Pt4In3Ga (space group Fmmm, no. 69) by r2SCAN → lattice constant c 13.44 Å, mass per unit volume 14.56 g/cc, mean nearest-neighbor separation 2.774 Å, average bond length from In to its 12 closest atoms 2.950 Å
NaLaTl2I6 (space group R3, no. 146), In substituting for Tl (site 1 of 2), 25% In-doped by HSE06 (remark: doubtful) → lattice constant c 21.99 Å
CuO (space group P42/mmc, no. 131), Pb substituting for Cu, 5% Pb-doped by r2SCAN → lattice constant c 5.145 Å, ⟨d_NN⟩ (dopant site, 4-fold coordination) 2.442 Å, ΔV_atom/V_atom 3.242 %
chalcopyrite AgGaS2 (space group I-42d), P substituting for Ag, 1 in 10 by r2SCAN → lattice constant c 10.22 Å, ⟨d_NN⟩ (dopant site, 4-fold coordination) 2.516 Å, ΔV_atom/V_atom 0.208 %
tetragonal spinel GeCu2O4 by r2SCAN (remark: doubtful: two programs disagree under PBEsol) → lattice constant c 9.773 Å; vs experiment: a = 5.593, c = 9.396 Å (hausmannite type, X-ray diffraction)
red lead (Pb3O4), Te substituting for Pb (3-fold site), 1 out of 12 by r2SCAN → lattice constant c 6.829 Å, ⟨d_NN⟩ (dopant site, 3-fold coordination) 1.944 Å, ΔV_atom/V_atom -0.307 %
TaP (space group I41md, no. 109), Sn substituting for Ta, 1 out of 18 by r2SCAN (remark: doubtful: the k-mesh, or the interpolation on it, may be too coarse) → lattice constant c 11.47 Å
HgInCl (space group I4/mmm, no. 139), Zn substituting for Hg, 25% Zn-doped by r2SCAN+rVV10 → lattice constant c 17.57 Å, ΔV_atom/V_atom -5.372 %
BiGaO3 (space group R-3) by r2SCAN (remark: doubtful) → lattice constant c 20.39 Å
NaH3PNO3 (space group P63, no. 173), Ag substituting for Na, 1 out of 6 by r2SCAN (remark: doubtful) → lattice constant c 6.036 Å
ScCoSn4 (space group Fmmm), Zn substituting for Co, 1 in 4 by r2SCAN → lattice constant c 12.86 Å, ⟨d_NN⟩ (dopant site, 8-fold coordination) 2.892 Å, ΔV_atom/V_atom 2.660 %
Cu2ZnBr4 (space group P-42m, no. 111), Pb substituting for Cu, 1 out of 8 by r2SCAN → lattice constant c 5.756 Å, ⟨d_NN⟩ (dopant site, 4-fold coordination) 2.993 Å, ΔV_atom/V_atom 7.015 %
Mo2STe3 (space group P-6m2), W substituting for Mo (site 1 of 3), 1 in 12 by r2SCAN+rVV10 (remark: doubtful) → lattice constant c 27.54 Å
TaNb2WS8 (space group P-6m2, no. 187), P substituting for S (site 3 of 4), 1 out of 32 by r2SCAN+D3(BJ) → lattice constant c 24.49 Å
tetragonal BaO2 by PBEsol (remark: doubtful) → lattice constant c 6.754 Å; vs experiment: a = 3.811, c = 6.822 Å (diffraction)
alpha-V2O5 (space group Pmmn, no. 59) by r2SCAN (remark: doubtful: two programs disagree under PBEsol) → lattice constant c 4.271 Å; vs experiment: a = 11.493, b = 3.562, c = 4.369 Å (powder X-ray diffraction, on the paper's own axes)
KGeCl3 (space group P21/m, no. 11) by HSE06 (remark: doubtful: two programs disagree under PBEsol) → lattice constant c 8.106 Å
Ga7As2Sb5 (space group I-4m2, no. 119), Te substituting for Sb (site 3 of 3), 1 out of 10 by r2SCAN (remark: doubtful) → lattice constant c 41.94 Å
Ru3Ir2Co5 (space group P3m1, no. 156), Fe substituting for Co (site 1 of 5), 20% Fe-doped by PBEsol (remark: doubtful) → lattice constant c 20.44 Å, ΔV_atom/V_atom 0.628 %
keatite (SiO2), Se substituting for Si (site 1 of 2), 1 out of 12 by r2SCAN (remark: doubtful) → lattice constant c 8.918 Å, ΔV_atom/V_atom -4.819 %
BaPtN (space group P42/mmc, no. 131), Pb substituting for Pt, 1 out of 8 by r2SCAN → lattice constant c 8.310 Å, ⟨d_NN⟩ (dopant site, 2-fold coordination) 2.286 Å, ΔV_atom/V_atom 4.169 %
CuNCO (space group P21/m, no. 11) by rev-vdW-DF2 → lattice constant c 5.439 Å, mass per unit volume 3.320 g/cc, mean nearest-neighbor separation 1.389 Å, average bond length from Cu to its 2 closest atoms 1.933 Å
W2B (space group I4/mcm, no. 140), Pb substituting for W, 25% Pb-doped by r2SCAN → lattice constant c 4.743 Å, ⟨d_NN⟩ (dopant site, 15-fold coordination) 2.884 Å, ΔV_atom/V_atom 10.19 %
alpha-cristobalite GeO2, P substituting for O, 1 out of 16 by HSE06 → lattice constant c 7.292 Å, ⟨d_NN⟩ (dopant site, 2-fold coordination) 2.280 Å, ΔV_atom/V_atom 5.870 %
SnSb3 (space group R-3m), Pb substituting for Sb, 1 in 24 by r2SCAN (remark: doubtful: two programs disagree under PBEsol) → lattice constant c 11.46 Å
NpOI (space group P4/nmm, no. 129), Te substituting for I, 1 out of 8 by rVV10 (remark: doubtful) → lattice constant c 9.063 Å
Bi2Si3O9 (space group P63/m, no. 176), W substituting for Si, 1 out of 6 by HSE06 → lattice constant c 9.835 Å, ⟨d_NN⟩ (dopant site, 4-fold coordination) 1.925 Å, ΔV_atom/V_atom 1.754 %
SnGeSe3 (space group P-31m, no. 162) by r2SCAN+rVV10 (remark: doubtful: two programs disagree under rev-vdW-DF2) → lattice constant c 6.740 Å
6R-TaS2, Mn substituting for Ta (site 1 of 2), 1 out of 8 by r2SCAN+rVV10 (remark: doubtful) → lattice constant c 35.86 Å, ΔV_atom/V_atom 0.982 %
PbO (space group I4/m), Li substituting for Pb, 1 in 12 by r2SCAN+rVV10 → lattice constant c 3.422 Å, ⟨d_NN⟩ (dopant site, 3-fold coordination) 1.988 Å, ΔV_atom/V_atom -6.614 %
Hf5Te4 (space group I4/m), In substituting for Hf (13-fold site), 1 in 15 by r2SCAN → lattice constant c 3.838 Å, ⟨d_NN⟩ (dopant site, 13-fold coordination) 3.282 Å, ΔV_atom/V_atom 1.265 %
hexagonal GaTe, S substituting for Te, 1 out of 16 by r2SCAN+D3(BJ) (remark: doubtful) → lattice constant c 16.96 Å